First-principles data

BLYP gives tetragonal CoPtW6 (P4/mmm) (remark: doubtful) a V/N of 16 Å3/atom.
PW91 gives orthorhombic ordered TaGe0.5Si1.5 (Amm2) (fixed W2GeSi3 cell) a mean density of states in a window of roughly ±0.2 eV centred on E_F of 0.275 states/eV per atom.
As measured, MgAg (Pm-3m) has a C11 of 83.8 GPa (beta', single crystal, 300 K) and a C12 of 57.65 GPa (beta', single crystal, 200 K). GGA-PBEsol predicts that B2 MgAg (Pm-3m) has a mean density of states in a window of roughly ±0.2 eV centred on E_F of 0.285 states/eV per atom, a mean Fermi speed of 12.87 10⁵ m/s, a VRH shear modulus G of 30.94 GPa, a VRH-averaged elastic modulus E of 81.32 GPa, a C11 of 89.52 GPa and a C12 of 64.66 GPa.
PBE+D3(BJ)+SOC predicts that tetragonal CdCuNaTe2 (P-4m2) (remark: doubtful: the gap is so narrow that the bands may be inverted) has a m_e* of 0.04 m_0.
rev-vdW-DF2 gives 1T-titanium diselenide (ε_biax = +0.8% in the (0001) plane) (remark: without LO-TO splitting) an ω_max(Γ) of 293 1/cm.
PET-OMat-S (machine-learned potential) predicts that trigonal ordered Mg0.5Zn0.5O (P3m1) (uniaxial strain ε = -1% along [0001]) has a V/N of 12 Å3/atom.
HSE predicts that cubic cesium tin bromide (Pm-3m) (ε_biax = +2.4% in the (111) plane) has a computed E_g^dir of 0.597 eV.
Measurements on SrTiO3 (cubic perovskite, Pm-3m) at ambient pressure find a highest zone-centre phonon of 546 cm⁻¹ (earlier experimental reports). PET-MAD-S 1.6 (machine-learned potential) gives tausonite (strontium titanate) (pressure: 16 GPa) (remark: without LO-TO splitting) an ω_max(Γ) of 615 1/cm.
PET-OMat-S (machine-learned potential) gives Ti2Pt2GeSi (P-4m2) a compression modulus of 157 GPa.
PBE+D3 gives trigonal AsCdClHg (P3m1) a mean density of states in a window of roughly ±0.2 eV centred on E_F of 0.157 states/eV per atom.
WC gives monoclinic IMnSbSe2 (C2/m) (FM state) a net magnetization of 1.0 Bohr magnetons per atom.
GGA-PBE gives AgSn8Sb (C222) a ΔH_f of 0.1 eV per atom.
Measurements on C (Fd-3m) find a volume of 5.67 Å³/atom (283 K, diffraction). RPBE predicts that 4H diamond (carbon) (P6_3/mmc) has a V/N of 6 Å3/atom.
PBE0@PBE predicts that tetragonal Al2InSb3 (I-4m2) has a computed E_g^dir of 2.063 eV.
GGA-PBEsol predicts that Cu2InAlTe4 (I-4) has a hole effective mass m_h* harmonically averaged over directions of 0.143 m_0.
r²SCAN predicts that tetragonal La2O6PbZn (P4/mmm) (remark: doubtful: it includes the strain energy of another functional's geometry) has a ΔH_f of -2.3 eV per atom.
GGA-PBE predicts that monoclinic AlAsIn2Sb2 (Pm) (ε_biax = +0.5% in the (010) plane) has a lattice constant a of 7.819 Å, a cell parameter along the b axis of 4.463 Å, a cell length c of 11.06 Å, a density of 4.947 g/cm3, a nearest-neighbor distance averaged over all atoms of 2.676 Å and a minimum first-shell distance around Al of 2.600 Å.
rev-vdW-DF2 predicts that Al3B5N8 (Pmm2) (at 1 GPa) has a longest Al bond length in the first coordination shell of 1.879 Å and a volumetric strain of -2.660 %.
In experiments on GeS2 (I-42d), the volume is 22.88 Å³/atom (diffraction). rVV10 predicts that orthorhombic germanium disulfide (Ibam) has a V/N of 26 Å3/atom.
GGA-PBE predicts that YGaAl2O6 (R3) has an energy measured from that of the R32 ordering with an unlike-pair fraction of 100% of -71.72 meV/atom.
GGA-PBEsol predicts that CrFeAs2 (Pmc21) has a max. atomic spin moment m_s of 1.233 μ_B.
PET-OMat-S (machine-learned potential) predicts that rhombohedral AlInN5Sc3 (R3m) (uniaxial strain ε = +2% along [1-100]) has an E(ε) − E(0) of 3.974 meV/atom and a tension-positive uniaxial stress of 5.569 GPa.
Stillinger-Weber (force field) predicts that orthorhombic CdSSeZn (Pmm2) (ε_biax = +2.25% in the (100) plane) has a lowest q = 0 optical phonon frequency ν_opt (minus sign if imaginary) of 126.5 1/cm.
r²SCAN gives cubic Ba3GeSe4 (Pm-3m) a ΔH_f of -1.6 eV per atom.